Calculated properties

yttrium aluminum nitride YAlN₂ [P-4m2, tetragonal] | GGA-PBE (remark: without LO-TO splitting) | highest optical phonon frequency at Γ: 598 1/cm
hafnium zirconium sulfide HfZr₂S₆ [P-3m1, trigonal] | GGA-PBEsol (remark: without LO-TO splitting) | highest optical phonon frequency at Γ: 324 1/cm
yavapaiite-type BaSnP₂O₈, -4.5% [010] uniaxial strain, lateral dimensions fixed | GGA-PBE (remark: without LO-TO splitting) | highest optical phonon frequency at Γ: 1153 1/cm
niobium selenide NbSe₂, two-dimensional structure, +1.5% in-plane uniaxial strain perpendicular to the shortest lattice vector | GFN1-xTB (tight binding) (remark: without LO-TO splitting) | highest optical phonon frequency at Γ: 264 1/cm
Pd-Ni compound Pd₄Ni₃ [R-3m, rhombohedral] | MACE-MPA-0 (machine-learned potential) (remark: without LO-TO splitting) | highest optical phonon frequency at Γ: 261 1/cm
rutile ZnF₂ [P4₂/mnm, tetragonal] | GGA-PBEsol (remark: without LO-TO splitting) | highest optical phonon frequency at Γ: 508 1/cm; vs experiment: highest zone-centre phonon 522 cm⁻¹ (rutile, single crystal, B2g, Raman)
PbSn₂SSe₂ [P-3m1, trigonal] | GGA-PBEsol (remark: without LO-TO splitting) | highest optical phonon frequency at Γ: 197 1/cm
gallium yttrium arsenide GaYAs₂ [P3m1, trigonal] | MACE-MPA-0 (machine-learned potential) (remark: without LO-TO splitting) | highest optical phonon frequency at Γ: 225 1/cm
strontium cobalt manganese oxide Sr₂CoMnO₅ [P4/mmm, tetragonal] | MACE-MPA-0 (machine-learned potential) (remark: without LO-TO splitting) | highest optical phonon frequency at Γ: 574 1/cm
InGaPSb [Pmm2, orthorhombic], (010) in-plane biaxial strain of +0.8% | GGA-PBEsol (remark: without LO-TO splitting) | highest optical phonon frequency at Γ: 296 1/cm
bismuth telluride Bi₂Te₃ [R-3m, rhombohedral], (0001) in-plane biaxial strain of +2.4% | PBE+D3(BJ) (remark: without LO-TO splitting) | highest optical phonon frequency at Γ: 134 1/cm; vs experiment: unstrained Bi2Te3 (rhombohedral, R-3m): highest zone-centre phonon 133 cm⁻¹ (300 K, Raman)
CsGeI₂Br [Pmmm, orthorhombic], (001) in-plane biaxial strain of +2% | r²SCAN (remark: without LO-TO splitting) | highest optical phonon frequency at Γ: 134 1/cm